Task: estimate the PBE result for platinum digermanide (Pnnm, no. 58).
Answer: lattice parameter along the a axis 5.830 Å, lattice constant b 6.267 Å, lattice parameter c 2.991 Å, density ρ 10.34 g/cc, nearest-neighbor distance averaged over all atoms 2.533 Å and minimum pair distance r_min around Pt sites 2.533 Å
When PtGe2 (Pnnm) is measured, a = 5.779, b = 6.197, c = 2.914 Å (diffraction, on the paper's own axes).

Task: estimate the PBEsol result for FePtNi2 (R-3m, no. 166) (uniaxial [0001] strain of +0.5%).
Answer: lattice parameter along the a axis 2.603 Å, lattice parameter c 24.76 Å, density ρ 12.62 g/cc, nearest-neighbor distance averaged over all atoms 2.488 Å, smallest first-neighbour distance of nickel 2.449 Å and longest Ni bond length in the first coordination shell 2.658 Å